First-principles data

optB88-vdW predicts that NdScO3 (Pnma) has a bulk modulus B$_{0}$ of 167 GPa.

OFR2 predicts that C11b molybdenum disilicide has a bulk modulus B$_{0}$ of 218 GPa. In experiments on it, the bulk modulus is 191.8 GPa (tetragonal, sample density 5.991 g/cm3, about 96% dense).

MS2 gives Al$_{2}$Co$_{3}$Si$_{3}$O$_{12}$ garnet a bulk modulus B$_{0}$ of 185 GPa.

LDA gives Ru$_{4}$PrP$_{12}$ (Im$\bar{3}$) a bulk modulus B$_{0}$ of 186 GPa. As measured, it has a bulk modulus of 207 GPa (give or take 12, at room temperature, by x-ray diffraction under pressure, on a powder).

r2SCAN+rVV10 gives BeAl2O4 (Pnma) a bulk modulus B$_{0}$ of 239 GPa. Experiment gives it a bulk modulus of 242 GPa (chrysoberyl, single crystal, isothermal, pressure derivative assumed 4, static compression).

RPBE gives RuB2-type osmium diboride a bulk modulus B$_{0}$ of 302 GPa. Experiment gives OsB2 (Pmmn) a bulk modulus of 365 GPa.

r2SCAN+rVV10 predicts that LiN3 (C2/m) has a bulk modulus B$_{0}$ of 43 GPa. In experiments on it, the bulk modulus is 19.1 GPa (equation of state).

RPA predicts that 2H-SnS2 (P-3m1) (on the r2SCAN+rVV10 structure) (remark: Reuss's bound; only a stand-in for this quantity) has a bulk modulus B$_{0}$ of 24 GPa. As measured, SnS2 (P-3m1) has a bulk modulus of 27.9 GPa.

PBE predicts that Mn3Sn (P63/mmc) has a bulk modulus B$_{0}$ of 110 GPa. Experiment gives it a bulk modulus of 64.5 GPa (hexagonal kagome, antiferromagnetic, single crystal, 300 K, resonant ultrasound spectroscopy).

vdW-DF3-opt2, Reuss's bound, as under hydrostatic pressure gives rhodochrosite (manganese carbonate) (R$\bar{3}$c) a bulk modulus B$_{0}$ of 102 GPa. As measured, it has a bulk modulus of 114 GPa (rhodochrosite).

revPBE+D3 predicts that hexagonal chromium monohydride (P6$_{3}$/mmc) has a bulk modulus B$_{0}$ of 274 GPa. In the lab, CrH (P63/mmc) shows a bulk modulus of 248 GPa (298 K, DAC XRD compression).

vdW-DF-cx, Reuss's bound, as under hydrostatic pressure gives RhCeAs (Pnma) a bulk modulus B$_{0}$ of 70 GPa. Experiment gives it a bulk modulus of 70 GPa (250 K, synchrotron powder XRD in a diamond anvil cell to 2.5 GPa).

HSE06 gives matlockite-type SrClF (P4/nmm) a bulk modulus B$_{0}$ of 50 GPa. In experiments on it, the bulk modulus is 61 GPa.

vdW-DF3-opt2 gives eskolaite (chromia) a bulk modulus B$_{0}$ of 216 GPa. Experiment gives Cr2O3 (R-3c) a bulk modulus of 232.2 GPa (α-Al2O3 type (trigonal), single crystal, 293 K, isothermal, Hill average, ultrasonic pulse).

revPBE gives monoclinic lanthanum phosphate a bulk modulus B$_{0}$ of 90 GPa. Measurements on it find a bulk modulus of 125 GPa (single crystal, high-pressure single-crystal X-ray diffraction).

PBE0 gives YbTe (Fm-3m) a bulk modulus B$_{0}$ of 38 GPa. Measurements on it find a bulk modulus of 46 GPa (298 K).

r2SCAN+rVV10 predicts that half-Heusler CoHfSb has a bulk modulus B$_{0}$ of 157 GPa.

BLYP gives pyrochlore yttrium dititanate a bulk modulus B$_{0}$ of 177 GPa. Experimentally, Y2Ti2O7 (Fd-3m) has a bulk modulus of 204 GPa (high-pressure X-ray diffraction).

PBEsol gives rock-salt ytterbium arsenide a bulk modulus B$_{0}$ of 65 GPa. Experiment gives YbAs (Fm-3m) a bulk modulus of 85 GPa (295 K, synchrotron powder X-ray diffraction under pressure).

PBE0 predicts that Al$_{2}$Mn$_{3}$Si$_{3}$O$_{12}$ garnet has a bulk modulus B$_{0}$ of 177 GPa. As measured, Al2Mn3Si3O12 (Ia-3d) has a bulk modulus of 177.6 GPa (isothermal).

AM05 gives chalcopyrite silver gallium sulfide (I$\bar{4}$2d) a bulk modulus B$_{0}$ of 68 GPa. Experimentally, it has a bulk modulus of 67 GPa (chalcopyrite).

optB86b-vdW gives TbB$_{4}$ (terbium tetraboride) (P4/mbm) a bulk modulus B$_{0}$ of 183 GPa. When it is measured, the bulk modulus is 176.1 GPa (powder, 295 K, diamond-cell XRD to 10 GPa).

LAK, Reuss's bound, as under hydrostatic pressure predicts that BaMgF$_{4}$ (barium magnesium fluoride) (Cmc2$_{1}$) has a bulk modulus B$_{0}$ of 59 GPa. In the lab, BaMgF4 (Cmc21) shows a bulk modulus of 60.65 GPa (orthorhombic, 293 K, adiabatic, Hill average of single-crystal constants, ultrasonic pulse).

vdW-DF-cx gives post-perovskite calcium iridate a bulk modulus B$_{0}$ of 174 GPa. Experimentally, it has a bulk modulus of 181 GPa (single crystal, single-crystal compression to 8 GPa).

r2SCAN0 gives distorted-rutile niobium dioxide (I4$_{1}$/a) a bulk modulus B$_{0}$ of 257 GPa. In the lab, NbO2 (I41/a) shows a bulk modulus of 235.42 GPa (tetragonal, 296 K, adiabatic, Hill average from single-crystal constants, ultrasonic pulse).

HSEsol predicts that TiBi$_{12}$O$_{20}$ (I23) has a bulk modulus B$_{0}$ of 65 GPa.

rVV10, Reuss's bound, as under hydrostatic pressure predicts that CoCO3 (R-3c) has a bulk modulus B$_{0}$ of 122 GPa. Measurements on it find a bulk modulus of 125 GPa (calcite structure, powder, 300 K, high-pressure energy-dispersive XRD).

optB88-vdW predicts that Cs2CuCl4 (Pnma) has a bulk modulus B$_{0}$ of 16 GPa. As measured, Cs2CuCl4 (Pnma) has a bulk modulus of 15 GPa.

BEEF-vdW gives zinc-blende cadmium selenide a bulk modulus B$_{0}$ of 41 GPa. When CdSe (P63mc) is measured, the bulk modulus is 53 GPa.

revPBE+D3 predicts that Be2C (Fm-3m) has a bulk modulus B$_{0}$ of 220 GPa.

HSEsol gives Sr(NO$_{3}$)$_{2}$ (strontium nitrate) (Pa$\bar{3}$) a bulk modulus B$_{0}$ of 36 GPa. Experimentally, it has a bulk modulus of 33.7 GPa (at 293 K).

revTPSS gives rock-salt CaTe (Fm-3m) a bulk modulus B$_{0}$ of 38 GPa. When it is measured, the bulk modulus is 42 GPa (NaCl type, mean cation polyhedral modulus, equals crystal's by symmetry).